Calculated properties

SiTe2 (space group Fdd2)
functional: r2SCAN+rVV10
volume: 35 Å^3/atom

dreyerite (BiVO4)
functional: r²SCAN
volume: 14 Å^3/atom
experiment: volume = 14.63 Å³/atom (diffraction)

L10 VIr
functional: r²SCAN
volume: 14 Å^3/atom
experiment: volume = 14.00 Å³/atom (diffraction)

Ag2ZnGeSeS3 (space group Cm)
functional: r2SCAN+rVV10
volume: 22 Å^3/atom

KNaMg3O4 (space group Cm)
functional: r²SCAN
volume: 14 Å^3/atom

Bi23WTe24Se24 (space group P1)
functional: r2SCAN+rVV10
volume: 32 Å^3/atom

Ag24IrP7Te32 (space group P1)
functional: r2SCAN+rVV10
volume: 29 Å^3/atom

Dy2MgCo2 (space group Immm)
functional: r²SCAN
volume: 20 Å^3/atom

Mn2Pt6B (space group Fm-3m)
functional: r²SCAN
volume: 15 Å^3/atom

AgPt2Se4 (space group Fd-3m)
functional: r2SCAN+rVV10
volume: 22 Å^3/atom

Ba2PdO3 (space group Immm)
functional: r²SCAN
volume: 18 Å^3/atom
experiment: volume = 17.39 Å³/atom (diffraction)

K3NbTe4 (space group Pnma)
functional: r2SCAN+rVV10
volume: 38 Å^3/atom

Sc3InS6 (space group C2/c)
functional: r²SCAN
volume: 22 Å^3/atom

La7ScTa8O8N16 (space group P1)
functional: HSE06
volume: 13 Å^3/atom

Ag18Bi5PdSe18 (space group P1)
functional: r2SCAN+rVV10
volume: 23 Å^3/atom

La3NiIr2 (space group Pnma)
functional: PBEsol
volume: 23 Å^3/atom